Q: What does r²SCAN+rVV10 give for C9H16N2O3 (P-1)?
A: The volume is 8.0 Å³/atom.

Task: estimate the r²SCAN+rVV10 result for K2SnAsH (P21/m).
Answer: volume 28.1 Å³/atom

Task: estimate the r²SCAN+rVV10 result for Mg2SBr2 (R-3m).
Answer: volume 22.6 Å³/atom

Q: What does DFT-r2SCAN give for Na5CuO2Se (P4/mmm)?
A: The volume is 19.0 Å³/atom.

Q: What does r²SCAN+U give for Y3Al3Cr2O12 (Ia-3d)?
A: The volume is 11.2 Å³/atom.

Q: What does DFT-r2SCAN give for Ag3GeF8 (C222)?
A: The volume is 16.8 Å³/atom.

Q: What does DFT-r2SCAN give for Th4SeS3 (Cmmm)?
A: The volume is 24.1 Å³/atom.

Q: What does r²SCAN+rVV10 give for Ba3SrPd2 (C2/m)?
A: The volume is 43.0 Å³/atom.

Task: estimate the r²SCAN+U result for Ca2CoF7 (Pnma).
Answer: volume 13.4 Å³/atom

Q: What does r²SCAN+rVV10 give for Na3AlBi2 (Ibam)?
A: The volume is 29.0 Å³/atom.

Experimentally, Ca(OH)2 (P-3m1) has a volume of 10.97 Å³/atom (298 K, diffraction).
Q: What does DFT-r2SCAN give for Ca(OH)2 (C2/c)?
A: The volume is 9.7 Å³/atom.

Q: What does DFT-r2SCAN give for Ra6Ru3O12Cl2 (P-3m1)?
A: The volume is 20.5 Å³/atom.

Task: estimate the DFT-r2SCAN result for Rb2K3RuO6 (C2/m).
Answer: volume 17.6 Å³/atom

Q: What does r²SCAN+U+rVV10 give for NaMn5Br12 (C2/m)?
A: The volume is 27.1 Å³/atom.

Q: What does r²SCAN+U+rVV10 give for C20H28MnNa2O26 (C2/m)?
A: The volume is 9.3 Å³/atom.

Q: What does DFT-r2SCAN give for LiLa2ThS5 (Cmc2_1)?
A: The volume is 23.2 Å³/atom.

Q: What does DFT-r2SCAN give for ScGaGe2 (P4/mmm)?
A: The volume is 17.7 Å³/atom.

Task: estimate the DFT-r2SCAN result for Ba5Pt2Ge (I4/mcm).
Answer: volume 35.0 Å³/atom

Task: estimate the DFT-r2SCAN result for Ba4IrAg2 (C2/m).
Answer: volume 38.9 Å³/atom

Task: estimate the DFT-r2SCAN result for AgCu2F8 (I222).
Answer: volume 13.0 Å³/atom

Q: What does DFT-r2SCAN give for Rb2K5Au5O2 (Immm)?
A: The volume is 28.8 Å³/atom.

Experiment gives Er (P63/mmc) a volume of 30.64 Å³/atom (diffraction).
Q: What does DFT-r2SCAN give for hcp erbium?
A: The volume is 31.1 Å³/atom.

Task: estimate the DFT-r2SCAN result for Ca2PtAl4Ge2 (I4/mmm).
Answer: volume 19.9 Å³/atom

Task: estimate the r²SCAN+rVV10 result for C17H15BrN2O2 (P-1).
Answer: volume 10.0 Å³/atom

Q: What does r²SCAN+rVV10 give for RuCuSb6 (C2/m)?
A: The volume is 25.2 Å³/atom.

Task: estimate the DFT-r2SCAN result for Ag5AlF8 (I-4).
Answer: volume 16.0 Å³/atom

Task: estimate the DFT-r2SCAN result for NbW5Mo2 (I4/mmm).
Answer: volume 16.0 Å³/atom

Measurements on C10H7NS (P-1) find a volume of 11.19 Å³/atom (100 K, diffraction).
Q: What does r²SCAN+rVV10 give for C10H7NS (P-1)?
A: The volume is 10.7 Å³/atom.

Task: estimate the DFT-r2SCAN result for Zr2Ni9Cu (P4/mmm).
Answer: volume 12.1 Å³/atom

Task: estimate the DFT-r2SCAN result for LaY3Mn4Si4 (P4mm).
Answer: volume 20.1 Å³/atom

Q: What does r²SCAN+U give for Sr2UPuO6 (P2_1/c)?
A: The volume is 15.9 Å³/atom.

Q: What does DFT-r2SCAN give for VCr2B4 (Immm)?
A: The volume is 8.2 Å³/atom.